## Ge5Sn (I-4m2)
PBEsol results
V/N: 25 A^3/atom

## rock-salt GaTe (Fm-3m)
optB88-vdW results
V/N: 27 A^3/atom
expt.: GaTe (C2/m): volume = 29.94 Å³/atom (diffraction)

## WMo (Cmmm)
PBE results
V/N: 16 A^3/atom

## Rb$_{4}$GaVF$_{12}$ (P$\bar{3}$m1), +1.5% uniaxial strain along [0001]
PET-MAD-S 1.6 (machine-learned potential) results
V/N: 17 A^3/atom